Experimentally, SiO2 (hexagonal, P3121) at ambient pressure has a band gap of 8.9 eV (direct). Calculations on silica (Pnma, no. 62) (under 8 GPa) with HSE06@PBE yield a computed E$_{gap}$ of 7.96 eV. Calculations on potassium trifluorostannate(II) (Pm$\bar{3}$m, no. 221) with SevenNet-l3i5 (machine-learned potential) (remark: without LO-TO splitting) yield a highest-frequency Γ mode without LO–TO splitting of 154 cm-1. Calculations on WMoSe$_6$ (P2$_1$, no. 4) with GGA-PBEsol yield a mean density of states in a window of roughly ±0.4 eV centred on E$_F$ of 0.417 states/eV per atom. With revTPSS, we obtain for Cu$_3$Co$_5$ (Pmm2, no. 25) a net magnetic moment μ of 1.05 μB per atom. With HSE06@PBE, we obtain for InGaAlN$_3$ (P3m1, no. 156) (under biaxial strain of +0.75% in the (11$\bar{2}$0) plane) a computed E$_{gap}$ of 2.25 eV. Calculations on fluorite-type cobalt disilicide (Fm$\bar{3}$m, no. 225) (sheared by +4.5% between the [001] and [110] axes) with PET-MAD-S 1.6 (machine-learned potential) yield a strain energy of 6.842 meV/atom and a shearing stress of 3.969 GPa. Experimentally, unstrained Ta2O5 (Pmmm) has a volume of 12.73 Å³/atom (diffraction). Calculations on tantala (Cmmm, no. 65) (+1% [010] uniaxial strain) with GGA-PBE yield a V/N of 14.2 A^3/atom. Calculations on Co$_2$Ni$_2$GeSi$_3$ (Pm, no. 6) (under biaxial strain of -1.5% in the (001) plane) with SevenNet-0 (machine-learned potential) yield a V/N of 12.2 A^3/atom.